DFT results

[PBE] Ti4Re in I4/m: modulus of elasticity in shear = 59 GPa, elastic modulus = 155 GPa
[PBE] CsNa5O3 in P4/nmm: modulus of elasticity in shear = 9 GPa, elastic modulus = 22 GPa
[r²SCAN] hexagonal MoN₂Sc in P6₃/mmc: modulus of elasticity in shear = 127 GPa, elastic modulus = 330 GPa
[r2SCAN+rVV10] PbU2O4Cl4 in C2/m: modulus of elasticity in shear = 26 GPa, elastic modulus = 66 GPa
[PBE] chalcopyrite NaPN2 in I-42d: modulus of elasticity in shear = 86 GPa, elastic modulus = 211 GPa
[PBE] cubic KO₃W in Pm3̄m: modulus of elasticity in shear = 124 GPa, elastic modulus = 310 GPa
[r²SCAN] cubic CsF₆KSn₂ in Fm3̄m: modulus of elasticity in shear = 16 GPa, elastic modulus = 43 GPa
[r²SCAN] tetragonal Be₃Rh₅Zn₂ in P4/mmm: modulus of elasticity in shear = 93 GPa, elastic modulus = 242 GPa
[r²SCAN] orthorhombic Gd₂GeIr in Amm2: modulus of elasticity in shear = 33 GPa, elastic modulus = 89 GPa
[r2SCAN+rVV10] GeO2 in Pnma: modulus of elasticity in shear = 85 GPa, elastic modulus = 217 GPa [measured: GeO2 (amorphous, vitreous): Young's modulus 45 GPa (77 K); GeO2 (rutile, P42/mnm): shear modulus 150.9 GPa (293 K, Hill average of single-crystal elastic constants, ultrasonic pulse)]
[PBE] rhombohedral CoInO₃ in R3c, spin-restricted: modulus of elasticity in shear = 85 GPa, elastic modulus = 217 GPa
[r²SCAN] orthorhombic NaH₂PO₄·H₂O in Pna2₁: modulus of elasticity in shear = 17 GPa, elastic modulus = 44 GPa
[r²SCAN] trigonal Be₄NbSY₂ in P3m1: modulus of elasticity in shear = 47 GPa, elastic modulus = 119 GPa
[r2SCAN+rVV10] monoclinic BrEu₂I₃ in P2₁/m: modulus of elasticity in shear = 13 GPa, elastic modulus = 34 GPa
[r2SCAN+U] cubic tetrauranium enneaoxide in Pm3̄m: modulus of elasticity in shear = 87.5 GPa, elastic modulus = 233 GPa
[r²SCAN] BaAg2 in P6/mmm: modulus of elasticity in shear = 16 GPa, elastic modulus = 42 GPa
[r2SCAN+rVV10] monoclinic F₆MgPd in P2₁/c: modulus of elasticity in shear = 22 GPa, elastic modulus = 53 GPa
[r²SCAN] monoclinic ClCsO₃U in P2₁/m: modulus of elasticity in shear = 14 GPa, elastic modulus = 36 GPa
[r²SCAN] hexagonal Be₄LaPt in P6̄m2: modulus of elasticity in shear = 27 GPa, elastic modulus = 75 GPa
[r2SCAN+rVV10] cubic potassium tetrabromomercurate(II) in Fd3̄m: modulus of elasticity in shear = 3.5 GPa, elastic modulus = 9.8 GPa
[r²SCAN] tetragonal Ge₂InPa₂ in P4/mbm, spin-restricted: modulus of elasticity in shear = 51 GPa, elastic modulus = 132 GPa
[r²SCAN] TaB3 in R-3m: modulus of elasticity in shear = 205 GPa, elastic modulus = 486 GPa
[r2SCAN+U] monoclinic Al₂O₈PV in C2: modulus of elasticity in shear = 21 GPa, elastic modulus = 32 GPa
[PBE] orthorhombic Ir₂TaZr in Cmcm: modulus of elasticity in shear = 60.7 GPa, elastic modulus = 166 GPa
[r²SCAN] monoclinic BC₂GdMg in C2/m: modulus of elasticity in shear = 49 GPa, elastic modulus = 127 GPa
[r2SCAN+rVV10] trigonal AsO₃Tl in P3̄1c: modulus of elasticity in shear = 32 GPa, elastic modulus = 76 GPa
[r²SCAN] trigonal PaPtSi in P3̄m1: modulus of elasticity in shear = 65 GPa, elastic modulus = 173 GPa
[r²SCAN] trigonal Ga₂Ge₂La in P3̄m1: modulus of elasticity in shear = 31 GPa, elastic modulus = 81 GPa
[r²SCAN] orthorhombic CoGeZn in Cmce: modulus of elasticity in shear = 24 GPa, elastic modulus = 66 GPa
[r²SCAN] hexagonal BaOSeZn in P6₃mc: modulus of elasticity in shear = 25 GPa, elastic modulus = 66 GPa
[r²SCAN] D019 trititanium aluminide: modulus of elasticity in shear = 65 GPa, elastic modulus = 166 GPa [measured: shear modulus 59 GPa, Young's modulus 146 GPa (α2)]
[r2SCAN+rVV10] monoclinic CCl₂KO₃Tl₃ in Pm: modulus of elasticity in shear = 10 GPa, elastic modulus = 27 GPa